Computed values

Crystal; Space group; experiment; Functional; Average volume per atom [Å3/atom]
NaBaHfNbO6; F-43m; -; GGA-PBEsol; 13.4
B4Hf2Nb; Immm; -; r²SCAN; 11.2
Ta4Ti5V; P4/mmm; -; r²SCAN; 16.9
C6H6N2O2Te; P-1; -; r²SCAN+rVV10; 11.3
YPdAl5; P4/mmm; -; vdW-DF3-opt1; 18.1
Pd3Sn; P63/mmc; Pd3Sn (Pm-3m): volume 15.61 Å³/atom (diffraction); r²SCAN; 16.1
Au6NbNi; P4/mmm; -; vdW-DF2; 19.3
Cu3W13; Amm2; -; HISS; 15.2